Calculated properties

Compound & Space group & Case & Method & Remark & Result & expt. \\
\hline
Ti2Pd3Au4 & C2/m & - & LDA & - & N(E) within ~0.4 eV of E_F 0.483 states/eV per atom & - \\
MgPt3Ga3 & R-3 & - & GGA-PBEsol & - & enthalpy of formation -0.7 eV atom⁻¹ & - \\
Au3CuIn & P2_1/c & (0 0 1) surface plane, t_film = 16.6 Å & HSE06 & - & calculated bandgap 0.0 eV & - \\
Sc6InGaAl4N12 & Cm & - & GGA-PBEsol & doubtful: it relaxed to a cell whose proportions differ from the given one's by over 8% & average electron effective mass 1.16 m0 & - \\
MoRh2 & Pnma & - & HSE06 & - & calculated bandgap 0.0 eV & MoRh2 (ε, hexagonal, P63/mmc): band gap = 0 eV (a metal, no gap) \\
Sr2Au5Al5 & Pmmm & Ga substituting for Al (next to 3 Al and 5 Au), 1 in 10 & HSE06 & - & substitutional energy 0.2 eV & - \\
Sr3Cd2P4 & C2/m & Ge substitutional on P (GeP) (8-fold site), sublattice concentration 1/16 & r²SCAN & doubtful: the moment doesn't fit the electron count, so bands are partly filled on this k-mesh & total spin moment per cell 0.555 μ_B; max. atomic spin moment m_s 0.092 μ_B & - \\
YTi6Sn4 & R-3m & - & r²SCAN & - & enthalpy of formation -0.5 eV atom⁻¹ & - \\
zinc-blende gallium phosphide & - & - & mBJ & - & calculated largest energy gap near the Fermi level 2.383 eV; calculated gap between the highest occupied and lowest unoccupied levels 2.383 eV & band gap = 2.24 eV (p-type) \\
Sc7NiI12 & R-3 & neutral I interstitial (I_i), 40 atoms per supercell & GGA-PBEsol & - & total spin moment per cell 1 μ_B; max. atomic spin moment m_s 0.236 μ_B & - \\
LaFeCoB2 & I-4m2 & neutral Fe vacancy, 25-atom cell, from the pure elements & r²SCAN+rVV10 & - & E_f 2.6 eV & - \\
AuSn4Sb3 & Pmn2_1 & (0 1 0) surface plane, t_film = 8.0 Å & r²SCAN+SOC & - & ionisation energy 4.6 eV & - \\
CaGa4 & I4/mmm & (100) surface, 8.6 Å film & r²SCAN+D3(BJ)-ATM & - & N(E) within ~0.2 eV of E_F 0.376 states/eV per atom & - \\
L12 PdCu3 & Pm-3m & Bi substituting for Cu, 1 in 24 & HSE06 & doubtful: it includes the strain energy of another functional's geometry & substitutional energy -0.1 eV & - \\
Fe3Co5 & R-3m & neutral Fe vacancy (site 2 of 2), 32-atom cell & GGA-PBEsol & - & N(E) within ~0.4 eV of E_F 0.952 states/eV per atom; spin polarisation near the Fermi level -64.68 %; total spin moment per cell 63.65 μ_B; max. atomic spin moment m_s 2.742 μ_B & - \\
Ti7Nb3 & - & film with its surfaces parallel to the (100) planes, slab thickness of about 13 Å, indexed in the ordered cell, Ti atoms nearest the surface replaced with Ta & r²SCAN & - & work function 3.7 eV & - \\
Ag4Cl2IBr & I-4 & - & optPBE-vdW & - & volume per atom 31 Å³ per atom & - \\
orthorhombic copper zinc silicon selenide & - & - & r²SCAN & - & lattice constant a 7.738 Å; b-axis lattice constant 6.771 Å; cell parameter along the c axis 6.451 Å & a = 7.83, b = 6.737, c = 6.449 Å (295 K, X-ray powder diffraction, on the paper's own axes) \\
Ti2Mo2N3 & I4/mmm & (1 0 0) surface plane, t_film = 10.5 Å & GGA-PBEsol & - & specific surface energy 1.9 J m-2 & - \\
TaCo2B4 & Immm & (0 0 1) surface plane, t_film = 18.5 Å & r²SCAN & - & N(E) within ~0.2 eV of E_F 0.380 states/eV per atom & - \\
AgHg2TlS4 & I-42m & Cd substitutional on Hg (CdHg), sublattice concentration 1/8 & HSE06 & - & calculated largest energy gap near the Fermi level 0.456 eV; calculated gap between the highest occupied and lowest unoccupied levels 0.456 eV & - \\
Ga2BN2P & Imm2 & (100) surface, 6.4 Å film & HSE06 & - & CBM depth below vacuum 3.2 eV & - \\
NbRh & Pmma & (1 0 0) surface plane, t_film = 13.6 Å & SG4 & - & N(E) within ~0.2 eV of E_F 0.729 states/eV per atom & - \\
V3Al & P4/mmm & (110) surface, 4.3 Å film & LDA & doubtful: it includes the strain energy of another functional's geometry & specific surface energy 2.5 J m-2 & - \\